pyrophanite (manganese metatitanate) (R-3, rhombohedral) by MS2 => formation enthalpy -2.60 eV per atom [expt.: formation enthalpy = -1359 kJ/mol (hexagonal, 298 K)]
carlinite (dithallium sulfide) by B3LYP => formation enthalpy -0.50 eV per atom [expt.: Tl2S (R-3): formation enthalpy = -97.1 kJ/mol (298 K)]
perovskite gadolinium manganite by RPBE => formation enthalpy -2.45 eV per atom
ilmenite-type nickel titanium trioxide by BEEF-vdW => formation enthalpy -2.10 eV per atom [expt.: formation enthalpy = -2.4904 eV/atom (298 K)]
orthorhombic BaZn2As2 by SCAN => formation enthalpy -0.78 eV per atom
monoclinic KSb5S8 (Pc, monoclinic) by PBE+D3 => formation enthalpy -0.45 eV per atom
iodargyrite (silver monoiodide) by revPBE+D3 => formation enthalpy -0.07 eV per atom [expt.: formation enthalpy = -61.8 kJ/mol (iodargyrite, 298 K)]
TaCl4 (C2/m) by B3LYP => formation enthalpy -1.49 eV per atom [expt.: formation enthalpy = -1.461 eV/atom (monoclinic, 298 K)]
trigonal strontium manganese arsenide SrMn2As2 (P-3m1, trigonal) by vdW-DF-cx => formation enthalpy -0.56 eV per atom
A15 V3Si (Pm-3n) by vdW-DF2 => formation enthalpy -0.27 eV per atom [expt.: formation enthalpy = -37 kcal/mol (A15, 298 K)]
B2 ScAl (Pm-3m) by vdW-DF3-opt2 => formation enthalpy -0.47 eV per atom
monoclinic Rb3Ta2AsS11 (Cc, monoclinic) by PBE+D3 => formation enthalpy -0.89 eV per atom
monoclinic thallium copper niobium selenide Tl3CuNb2Se12 (P21/c, monoclinic) by DFT-PBE (remark: it relaxed far from the starting structure) => formation enthalpy -0.47 eV per atom
monoclinic Hg3Se2Br2 (C2/m, monoclinic) by MS2 => formation enthalpy -0.36 eV per atom
CaC2-type lutetium dicarbide by PET-OMATPES (a learned potential that was trained on r2SCAN), at its own relaxed structure and not DFT's => formation enthalpy -0.35 eV per atom [expt.: formation enthalpy = -117 kJ/mol (298 K)]
Bi2O2Se (I4/mmm) by BLYP => formation enthalpy -0.89 eV per atom [expt.: formation enthalpy = -437.7 kJ/mol (298 K, temperature dependence of measured decomposition pressure)]
monoclinic W18O49 (purple tungsten oxide) (P2/m, monoclinic) by DFT-PBE => formation enthalpy -2.15 eV per atom [expt.: formation enthalpy = -13800 kJ/mol (monoclinic)]
orthorhombic KCN (potassium cyanide) (Pmmn, orthorhombic) by DFT-PBEsol => formation enthalpy -0.22 eV per atom [expt.: KCN (Fm-3m): formation enthalpy = -27.12 kcal/mol (298 K)]
orthorhombic copper metagermanate by HSE06+D3 => formation enthalpy -1.31 eV per atom
monoclinic Li2In2GeS6 (Cc, monoclinic) by RPBE => formation enthalpy -0.74 eV per atom
NaCl-type stannous telluride by PBE+D3 => formation enthalpy -0.29 eV per atom [expt.: formation enthalpy = -0.3144 eV/atom]
HfMo2 (Fd-3m) by HSE06, corrected for spin-orbit coupling => formation enthalpy -0.15 eV per atom [expt.: formation enthalpy = -19.2 kJ/mol (powder, high-temperature direct synthesis calorimetry)]
tetragonal tantalum germanide Ta5Ge3 (I4/mcm, tetragonal) by MS2 => formation enthalpy -0.44 eV per atom
hexagonal vanadium disilicide by r2SCAN+D4 => formation enthalpy -0.51 eV per atom [expt.: formation enthalpy = -30 kcal/mol (298 K)]
antifluorite dimagnesium plumbide by DFT-r2SCAN => formation enthalpy -0.17 eV per atom [expt.: formation enthalpy = -0.182 eV/atom (fluorite, 298 K)]
rock-salt lead monoselenide by MS2 => formation enthalpy -0.51 eV per atom [expt.: formation enthalpy = -102.9 kJ/mol (298 K)]
C15 LuFe2 (Fd-3m) by BEEF-vdW, with its ensemble's spread => formation enthalpy -0.14 eV per atom
monoclinic potassium chlorate(V) by MS2 => formation enthalpy -0.70 eV per atom [expt.: formation enthalpy = -93.5 kcal/mol, or -0.8109 eV/atom (monoclinic, 298 K)]
alpha-ThSi2-type lanthanum disilicide by DFT (LDA) => formation enthalpy -0.72 eV per atom [expt.: formation enthalpy = -44.4 kcal/mol (298 K)]
defect chalcopyrite HgGa2S4 (I-4) by optB88-vdW => formation enthalpy -0.58 eV per atom
orthorhombic praseodymium lutetium selenide PrLuSe3 (Cmcm, orthorhombic) by r2SCANh => formation enthalpy -2.23 eV per atom
tetragonal cesium palladium selenide Cs2PdSe8 (I41/acd, tetragonal) by LAK => formation enthalpy -0.59 eV per atom